DFT results

compound & space group & system & method & remark & result & lab value \\
\hline
TiSiC2 & P3m1 & - & PW91 & doubtful & average electron effective mass 0.88 mₑ & - \\
Re2 Sc1 Ta1 V2 & Imm2 & - & rSCAN & - & electronic density of states near the Fermi level (within about 0.2 eV) 0.389 states/eV per atom & - \\
fluorite-type lutetium dihydride & Fm-3m & -3% biaxial strain in the (001) plane & WC & - & calculated E_g 0.00 eV & unstrained LuH2 (Fm-3m): band gap 0 eV (a metal, no gap) \\
B2 N1 P1 & Imm2 & - & DFT (r2SCAN) & doubtful: it includes the strain energy of another functional's geometry & formation energy -0.08 eV/atom & - \\
Al1 La2 O6 Y1 & Amm2 & - & DFT-PBEsol & - & average electron effective mass 0.69 mₑ & - \\
Ag3 Au3 Cu2 & P-4m2 & +3% biaxial strain in the (001) plane & MACE-MPA-0 (machine-learned potential) & - & atomic volume 16.8 Å3/atom & - \\
Hf1 Nb1 O6 Sn1 & Imm2 & - & MACE-MPA-0 (machine-learned potential) & - & lowest zone-center optical phonon frequency (negative if imaginary) -127.0 1/cm & - \\
1T-titanium diselenide & P-3m1 & -2% biaxial strain in the (0001) plane & r2SCAN+D3(BJ) & - & electronic density of states near the Fermi level (within about 0.2 eV) 0.255 states/eV per atom; mean Fermi velocity ⟨v_F⟩ 3.959 10⁵ m/s; total energy per atom referenced to zero strain 9.010 meV atom⁻¹; ⟨σ_∥⟩ (tension positive) -3.149 GPa & - \\
F4 O1 Tl1 V1 & P21/c & - & PBE+U & - & atomic volume 17.7 Å3/atom & - \\
O9 Sr3 W2 & R-3c & - & DFT (LDA) & - & formation energy -3.00 eV/atom & - \\
B2 WMo & - & - & EAM (force field) & - & atomic volume 15.9 Å3/atom & - \\
As1 Mn1 Pt1 & P-62m & no spin & DFT (LDA) & doubtful & electronic density of states near the Fermi level (within about 0.4 eV) 1.690 states/eV per atom & - \\
Ge1 Hf2 O6 Sn1 & - & 2D sheet, +1.5% biaxial strain in its plane & SCAN & doubtful & E_vac − E_CBM 2.68 eV & - \\
ferroelectric lithium tantalate & - & - & PET-MAD-S 1.6 (machine-learned potential) & - & atomic volume 10.5 Å3/atom & volume 10.56 Å³/atom (diffraction) \\
Fe2 Ni1 Pd1 & P4/mmm & -1.5% biaxial strain in the (001) plane & DFT-PBEsol & - & ε_⊥ (normal to the (001) plane) 1.462 % & - \\
MnFePd3Ni3 & Amm2 & - & DFT-PBE & - & electronic density of states near the Fermi level (within about 0.2 eV) 0.701 states/eV per atom; spin polarization near the Fermi level -49.59 %; highest spin magnetic moment among all atomic sites 3.678 μ_B & - \\
Co3 Cu1 & P-6m2 & - & DFT (LDA) & - & magnetic moment 1.11 μB per atom & - \\
Ge2 Si1 Sn3 & Cm & - & PET-MAD-S 1.6 (machine-learned potential) & - & lowest zone-center optical phonon frequency (negative if imaginary) 52.96 1/cm & - \\
Pb2Pd3Ga & R-3m & - & PET-MAD-S 1.6 (machine-learned potential) & - & B_0 101 GPa & - \\
C2 Sc1 V1 & R-3m & -0.75% biaxial strain in the (0001) plane & PET-MAD-S 1.6 (machine-learned potential) & - & atomic volume 10.4 Å3/atom & - \\
Ba2 Nb1 O6 Ru1 & P4/mmm & +1% uniaxial strain along [110] & LAK & - & electronic density of states near the Fermi level (within about 0.2 eV) 0.199 states/eV per atom; spin polarization near the Fermi level -82.42 %; highest spin magnetic moment among all atomic sites 0.836 μ_B & - \\
10H-silicon carbide & P3m1 & +3.6% biaxial strain in the (0001) plane, other dimensions held & DFT-PBEsol & - & total energy per atom referenced to zero strain 46.84 meV atom⁻¹; ⟨σ_∥⟩ (tension positive) 18.63 GPa & - \\
Se1 Te1 W1 & - & 2D sheet & DFT-PBE & - & in-plane ⟨Y_2D⟩ 100.5 N/m & - \\
zinc-blende beryllium selenide & F-43m & - & DFT-PBEsol & - & atomic volume 16.9 Å3/atom & - \\
Co3 Ge2 Si1 Ti3 & P-6 & - & PET-OMat-S (machine-learned potential) & - & B_0 168 GPa & - \\
Pt1 Rh1 Ta6 & P4/mmm & - & PBEsol+SOC & - & electronic density of states near the Fermi level (within about 0.2 eV) 0.833 states/eV per atom & - \\
Co1 Pb3 Sb1 & P42/mnm & - & DFT-PBE & - & atomic volume 25.9 Å3/atom & - \\
Se1 Sn1 Te1 & - & 2D sheet, +3.6% biaxial strain in its plane & DFT-PBEsol & doubtful & E_vac − E_CBM 5.31 eV & - \\
Mg1 S3 Se1 Zn3 & R3m & - & mBJ & - & calculated minimum vertical band gap 3.165 eV & - \\
zinc-blende ZnSe & F-43m & +3% biaxial strain in the (111) plane & PBE+D3(BJ) & - & atomic volume 23.5 Å3/atom & unstrained ZnSe (F-43m): volume 22.55 Å³/atom (diffraction) \\
Hf4CN3 & C2/m & C2/m order with 38% unlike pairs & DFT (r2SCAN) & - & formation energy -1.84 eV/atom & - \\
Co1 Fe1 Ni9 Pt1 & P4mm & - & DFT-PBEsol & - & magnetic moment 0.88 μB per atom & - \\